ScF3 (Pm-3m): theory against experiment

Volume: experiment: 16.15 Å³/atom (300 K, diffraction) | calculated: rev-vdW-DF2 16.53 Å³/atom; RPBE 17.31 Å³/atom; MS2 16.41 Å³/atom; PBEsol 16.25 Å³/atom; vdW-DF3-opt2 16.43 Å³/atom; PBE 16.77 Å³/atom; HISS 16.37 Å³/atom; PBE0 16.39 Å³/atom; B3LYP 16.66 Å³/atom; r2SCAN 16.37 Å³/atom; vdW-DF2 17.15 Å³/atom; HSE06 16.41 Å³/atom; r²SCAN+SOC 16.51 Å³/atom; LDA 15.68 Å³/atom
Density: experiment: 2.5 g/cm³; 2.53 g/cm³ (293 K) | calculated: r²SCAN+D4 2.6 g/cm³; HSE06 2.58 g/cm³; PBE 2.52 g/cm³; PBE0 2.58 g/cm³; r2SCAN 2.59 g/cm³; r²SCAN+rVV10 2.6 g/cm³; PBEsol 2.593 g/cm³
Lattice constant a: experiment: 4.011 Å (ReO3 type, 298 K) | calculated: HSE06 4.033 Å; PBE0 4.033 Å; LDA 3.973 Å; PBEsol 4.026 Å; MS2 4.034 Å; LAK 4.041 Å; RPBE 4.106 Å; r²SCANh 4.024 Å; r²SCAN+D4 4.025 Å; AM05 4.031 Å; r2SCAN 4.03 Å; BEEF-vdW 4.085 Å; r²SCAN+rVV10 4.022 Å; PBE 4.063 Å
Formation energy: experiment: -1658 kJ/mol, or -4.296 eV/atom (formation enthalpy, 298 K); -1629.2 kJ/mol, or -4.2214 eV/atom (formation enthalpy, 298 K); -1629 kJ/mol, or -4.221 eV/atom (formation enthalpy, 298.15 K, fluorine calorimetry) | calculated: MS2 -3.97 eV/atom; LAK -4.342 eV/atom; PET-MAD-S 1.6 (machine-learned potential) -4.284 eV/atom; PBEsol -3.971 eV/atom; B3LYP -4.356 eV/atom; r2SCAN -4.256 eV/atom; BLYP -4.123 eV/atom; r²SCAN+rVV10 -4.271 eV/atom; HSE06 -4.195 eV/atom; PBE0 -4.204 eV/atom; LDA -4.174 eV/atom; RPBE -3.879 eV/atom; PBE -3.966 eV/atom; optB86b-vdW -4.076 eV/atom
Highest zone-center phonon (calculated without LO-TO splitting): experiment: 520 cm⁻¹ (powder, infrared absorption band) | calculated: r2SCAN 467 cm⁻¹; LDA 488.3 cm⁻¹; r²SCAN+D3(BJ) 475 cm⁻¹; PBE 432.3 cm⁻¹; CHGNet 0.3.0+D3(BJ) (machine-learned potential) 370.1 cm⁻¹; vdW-DF2 460.9 cm⁻¹; PBEsol 450.5 cm⁻¹; PET-MAD-S 1.6 (machine-learned potential) 461.6 cm⁻¹; revPBE 405.9 cm⁻¹
Lattice thermal conductivity at 300 K: experiment: 9.6 W/(m K) (thermal conductivity, single crystal, 300 K, absolute steady-state axial heat flow) | calculated: Boltzmann equation in PET-OMat (on a structure that the potential relaxed and DFT didn't), by the Boltzmann equation in a learned potential 4.9 W/(m K)
Cohesive energy: experiment: 5.86 eV per atom (heats of formation) | calculated: PBE 5.87 eV/atom; r2SCAN 5.92 eV/atom; r²SCAN+rVV10 5.99 eV/atom; diffusion Monte Carlo on cohesion (with LDA's fixed nodes) 5.92 eV/atom
Bulk modulus: experiment: 60 GPa (powder, high-pressure diffraction in silicone oil); 61 GPa (290 K, neutron powder diffraction) | calculated: vdW-DF2 88.4 GPa; r²SCAN+SOC 99.13 GPa; MS2 96.2 GPa; PBE0 97.5 GPa; HSE06 97.4 GPa; LAK 101 GPa; LDA 107 GPa; AM05 93.3 GPa; PET-MAD-S 1.6 (machine-learned potential) 95.07 GPa; r2SCAN 99 GPa; PET-OMAD-S (machine-learned potential) 93.12 GPa; PBEsol 96.74 GPa; PBE 89.72 GPa; r²SCAN0 103 GPa